crystal; space group; case; experiment; theory; remark; result
TiCrC2; R-3m; -; -; DFT (PBE); doubtful; density of electronic states g(E) within roughly 0.4 eV on either side of the Fermi level 0.585 states/eV per atom
zinc-blende cadmium oxide; -; -; CdO (Fm-3m): volume 12.95 Å³/atom (diffraction); SCAN; -; atomic volume 16.4 Å³ per atom
EuBi3; P4/mmm, No. 123; -; -; optB88-vdW+U; -; maximum spin magnetic moment on a single atom 6.741 Bohr magnetons
LaB2O4Cl; P-1; at 12 GPa; -; DFT (PBEsol); -; "maximum first-shell bond length around lanthanum 2.635 Å; dilatation ΔV/V -11.99 %"
1T-rhodium ditelluride; -; -; RhTe2 (Pa-3): volume 22.27 Å³/atom (diffraction); DFT (PBEsol); -; atomic volume 23.4 Å³ per atom
WS2; -; sheet; -; DFT-LDA; -; work function Φ 5.83 eV
SrPbS2; R-3m, No. 166; -; -; DFT (PBEsol); -; heat of formation -1.36 eV/atom
Y4IrCuZn2; R-3m, No. 166; -; -; PET-MAD-S 1.6 (machine-learned potential); -; atomic volume 21.3 Å³ per atom
ordered Ta0.5Nb0.5P; P-6, No. 174; -; -; rSCAN; doubtful: it includes the strain energy of another functional's geometry; heat of formation -0.52 eV/atom
ordered AlW0.5Mo0.5; C2/m, No. 12; -1% isotropic strain within the (001) plane; -; r2SCAN meta-GGA; -; "density of electronic states g(E) within roughly 0.2 eV on either side of the Fermi level 0.486 states/eV per atom; average electron speed at the Fermi level 6.939 10⁵ m/s; ΔE vs. the undeformed cell 4.104 meV atom⁻¹; mean in-plane stress σ∥ (positive = tensile) -4.335 GPa"
ordered Sn0.25Si0.75O2; Immm, No. 71; -; -; BLYP; -; CBM effective mass 0.33 m0
ordered Si0.5Ge0.5SSe; -; atomically thin sheet; -; DFT (PBE); -; VBM depth below vacuum 5.91 eV
Ru2IrNi; P3m1, No. 156; -; -; PET-OMat-S (machine-learned potential); without LO-TO splitting; highest phonon wavenumber at q = 0 (without LO–TO splitting) 268 1/cm
ZrHf3Si4; Pmm2; -; -; PET-OMat-S (machine-learned potential); doubtful: it relaxed to a cell whose proportions differ from the given one's by over 8%; lowest zone-center optical phonon frequency (negative if imaginary) -96.82 1/cm
Na2Te; P63/mmc; -; -; HSE06 hybrid DFT; -; theoretical E_gap 1.67 eV
Cu2ScAlO4; P-3m1, No. 164; -; -; DFT (PBE); -; heat of formation -2.14 eV/atom